DFT results

| crystal | space group | system | functional | remark | result | measured |
|---|---|---|---|---|---|---|
| Mg$_{3}$Hg$_{4}$Se$_{2}$Te$_{5}$ | R3m, no. 160 | under an applied pressure of 4 GPa | PET-MAD-S 1.6 (machine-learned potential) | - | cell volume per atom 30 Å³/atom | - |
| Nb$_{2}$Sn$_{3}$Se$_{10}$ | C2/m, no. 12 | - | r²SCAN+D3(BJ) | - | mean radius of the first coordination shell around the selenium site 2.671 angstrom | - |
| CuVO$_{3}$ | Im$\bar{3}$, no. 204 | - | r2SCAN | - | unit-cell parameter a 7.213 angstrom; ρ 5.752 g/cm3; mean nearest-neighbour (NN) spacing 1.941 angstrom; shortest Cu–neighbor distance in the first coordination shell 1.955 angstrom; largest Cu–ligand distance in the first coordination shell 2.555 angstrom | a = 7.248 Å (polycrystal) |
| HfAu4Cd | C2/m | - | vdW-DF-cx | doubtful: it includes the strain energy of another functional's geometry | E$_{form}$ -0.4 eV atom⁻¹ | - |
| Ag$_{8}$SF$_{6}$ | R$\bar{3}$, no. 148 | - | r2SCAN | - | average electron effective mass 0.36 m0 | - |
| PtTeSe | P$\bar{3}$m1, no. 164 | - | LDA | - | density of states within about 0.4 eV of the Fermi energy 0.379 states/eV per atom | - |
| Y$_{4}$CGe$_{2}$ | I4/mmm, no. 139 | - | PBEsol | - | E$_{form}$ -0.7 eV atom⁻¹ | - |
| CuNiAl12 | R-3 | -1% uniaxial strain along [11-20] | PBEsol | - | density of states within about 0.4 eV of the Fermi energy 0.398 states/eV per atom; E(ε) − E(0) 0.642 meV/atom; σ (uniaxial, tension positive) -1.334 GPa | - |
| MgAgScSe$_{3}$ | Cm, no. 8 | - | r2SCAN | - | compression modulus 50 GPa | - |
| La$_{4}$Ni$_{4}$Ge$_{2}$AsP | Imm2, no. 44 | +2.4% strain applied along the [010] axis | LDA | - | density of states within about 0.4 eV of the Fermi energy 0.752 states/eV per atom | - |
| CuAuSn6 | R-3 | - | r2SCAN | - | compression modulus 63 GPa | - |
| Tb$_{3}$Ga$_{5}$O$_{12}$ | Ia$\bar{3}$d, no. 230 | - | SevenNet-0 (machine-learned potential) | - | v$_{L}$ (polycrystal) 6.016 km/s; polycrystalline transverse sound velocity 3.253 km/s; Debye temperature (elastic) 471.6 K | - |
| C$_{14}$H$_{18}$Br$_{2}$I$_{2}$N$_{2}$ | P$\bar{1}$, no. 2 | - | PBE0+SOC | - | calculated band-gap energy 4.1 eV | - |
| Pb2SnS3 | Pmmn | +1% biaxial strain in the (001) plane | PET-OMAD-S (machine-learned potential) | - | E(ε) − E(0) 2.223 meV/atom; mean in-plane stress (negative in compression) 1.387 GPa | - |
| NaBe$_{4}$As$_{2}$P | C2/m, no. 12 | - | SevenNet-0 (machine-learned potential) | - | E$_{form}$ -0.3 eV atom⁻¹ | - |
| Ta$_{2}$Mo$_{5}$Co | Pmmm, no. 47 | - | HSE06 | - | net magnetization 0.2 Bohr magnetons per atom | - |
| ordered Mg$_{0.25}$Cd$_{0.75}$Se | P2$_{1}$/m, no. 11 | at the lattice parameters of MgCd$_{3}$S$_{4}$ | HSEsol | - | calculated band-gap energy 0.6 eV | - |
| C12H20CoN2O12 | C2/m | at 1 GPa | r²SCAN+rVV10 | - | largest atomic spin magnetic moment 2.673 μB | - |
| WCo2 | C2/m | - | PET-OMat-S (machine-learned potential) | - | compression modulus 256 GPa | - |
| UCdO4 | R-3m | +4.5% biaxial strain in the (0001) plane | PBEsol+D3(BJ) | - | cell volume per atom 13 Å³/atom | unstrained UCdO4 (Cmmm): volume = 14.09 Å³/atom (diffraction) |
| Pt$_{2}$NiZn | Pmmm, no. 47 | spin-unpolarized | PBEsol | - | cell volume per atom 13 Å³/atom | - |
| ZrNbIr$_{10}$ | C2/m, no. 12 | - | HISS | - | calculated band-gap energy 0.0 eV | - |
| cinnabar-type HgSe | P3$_{2}$21, no. 154 | +1.2% shear, axes [11$\bar{2}$0] and [1$\bar{1}$00] | DD-r²SCANH | - | calculated minimum direct band gap 1.482 eV; median energy of optical excitations 4.213 eV | unstrained HgSe (F-43m): band gap = 0.0 eV (zero-gap material) |
| Cu₂ZnTiS₂Se₂ | Fmm2, orthorhombic | - | PET-MAD-S 1.6 (machine-learned potential) | - | cell volume per atom 20 Å³/atom | - |
| Ru4CoCu3Al8 | Amm2 | - | r2SCAN | - | ρ 6.984 g/cm3; mean nearest-neighbour (NN) spacing 2.527 angstrom; unit-cell parameter a 3.000 angstrom; lattice constant b 5.875 angstrom; c-axis lattice parameter 23.47 angstrom; mean Co-site bond distance (CN = 8) 2.512 angstrom | - |
| SrSi$_{4}$O$_{9}$ | C2, no. 5 | - | HSE06 | - | cell volume per atom 11 Å³/atom | - |
| Nb6CoRh | P-4m2 | - | optPBE-vdW | doubtful: it includes the strain energy of another functional's geometry | E$_{form}$ -0.1 eV atom⁻¹ | - |
| ZrNbGa$_{4}$ | P6/mmm, no. 191 | - | PBEsol | - | cell volume per atom 16 Å³/atom | - |
| Na$_{5}$AgAs$_{2}$S$_{8}$ | Pm, no. 6 | +1.5% strain applied along the [010] axis | HSE06 | - | calculated band-gap energy 2.8 eV | - |
| WSCl$_{4}$ | P$\bar{1}$, no. 2 | - | HSE06+D3(BJ) | - | onset of the high-absorption region (α ≥ 10/μm) 3.012 eV; reflectivity at 589 nm 17.49 %; n at 589 nm 2.438; imaginary part of the refractive index at 589 nm 0.000; n at 193 nm 1.922; imaginary part of the refractive index at 193 nm 0.707 | - |
| ScTa$_{3}$B$_{4}$ | Pmm2, no. 25 | - | RPA@r²SCAN | - | E$_{form}$ -0.8 eV atom⁻¹ | - |
| HgBe4SSe4 | R3m | - | PET-MAD-S 1.6 (machine-learned potential) | - | cell volume per atom 19 Å³/atom | - |